Simulation summary

## Ni5As(110) surface (C2/m), 4.1 Å thick
r2SCAN results
calculated band gap: 0.00 eV

## YSc2N3(100) surface (Pmmn), 8.1 Å thick
BEEF-vdW results
calculated band gap: 0.00 eV

## Ba8Mg (I4/mmm)
OFR2 results
calculated band gap: 0.00 eV

## CaYPt4Sn2(11-20) surface (P-6m2), 4.5 Å thick
PBEsol results
calculated band gap: 0.00 eV

## ScIn2N3 (P3m1)
TASK results
calculated band gap: 1.51 eV

## calcium ruthenium trioxide(11-20) surface (R-3c), 5.5 Å thick
HSE06 results
remark: doubtful: the run may have ended in a false, metastable or unconverged electronic or spin state
calculated band gap: 1.39 eV
experiment: bulk CaRuO3 (Pnma): band gap = 0 eV (a metal, no gap)

## SrMnPdAs2(100) surface (I-4m2), 6.2 Å thick
HSE06 results
calculated band gap: 0.00 eV

## V4N2PAs (P-6m2), (11-20) surface, 4.5 Å film
HSE06 results
calculated band gap: 0.00 eV

## SrRhPdP2(100) surface (I-4m2), 8.3 Å thick
r²SCAN+rVV10 results
calculated band gap: 0.00 eV

## YNi2Zn(001) surface (Pmma), 13.0 Å thick
LDA results
calculated band gap: 0.00 eV

## FePt3(100) surface (I4/mmm), 7.7 Å thick
LDA results
calculated band gap: 0.00 eV

## Hg3ZnSe4(100) surface (I-42m), 15.0 Å thick
HSE06 results
calculated band gap: 1.07 eV

## CoSn4(010) surface (Ccce), 23.0 Å thick
r2SCAN results
calculated band gap: 0.00 eV

## MoNiP(010) surface (Pnma), 10.9 Å thick
HSEsol results
calculated band gap: 0.00 eV
experiment: bulk MoNiP (Fe2P type, P-62m): band gap = 0 eV (a metal, no gap)

## Hf2PdGe2 (P4/mbm)
HSE12 results
calculated band gap: 0.00 eV

## IrPtGe2(001) surface (P21/m), 6.2 Å thick
PBEsol results
calculated band gap: 0.00 eV

## YGaSe2(11-20) surface (R-3m), 4.0 Å thick
PBEsol results
calculated band gap: 1.73 eV

## La3Pt3Ni (Imm2)
HSE12s results
calculated band gap: 0.00 eV

## La3Pt4Ge2 (C2/m), (010) surface, 4.3 Å film
r2SCAN results
calculated band gap: 0.00 eV

## TaCo(110) surface (Cmcm), 4.2 Å thick
HSE06 results
calculated band gap: 0.00 eV

## MgLa3Zn4(10-10) surface (R-3m), 7.3 Å thick
HSE06 results
calculated band gap: 0.00 eV

## Pt4Pd3(010) surface (Immm), 7.8 Å thick
r2SCAN results
calculated band gap: 0.00 eV

## CaMgAu2(11-20) surface (R-3m), 11.6 Å thick
HSEsol results
calculated band gap: 0.00 eV

## MgPb7SeS7 (Cm)
HSE06 results
calculated band gap: 1.19 eV

## Y3RhPd2InSn2(110) surface (Amm2), 5.3 Å thick
HSE06 results
calculated band gap: 0.00 eV

## cesium hexafluorosilicate (Fm-3m)
PBE0@PBE results
calculated band gap: 10.24 eV

## Ti3CoS6(11-20) surface (R-3), 11.5 Å thick
HSE06 results
calculated band gap: 0.00 eV
experiment: bulk Co0.3333TiS2 (alloy): band gap = 0 eV (a metal, no gap)

## PbGe4O9 (P-6c2)
BEEF-vdW results
calculated band gap: 3.51 eV

## Pt4Ni3Ga(100) surface (I4/mmm), 5.8 Å thick
r2SCAN results
calculated band gap: 0.00 eV

## Ta3Ru2Al (P4/mmm)
LDA results
calculated band gap: 0.00 eV

## BaCaSi (Pnma), (100) surface, 8.4 Å film
HISS+SOC results
calculated band gap: 0.00 eV

## HfTiV2O8, (100)-oriented film, thickness: approx. 10 Å, indexing: ordered cell
HSE06 results
remark: doubtful
calculated band gap: 1.19 eV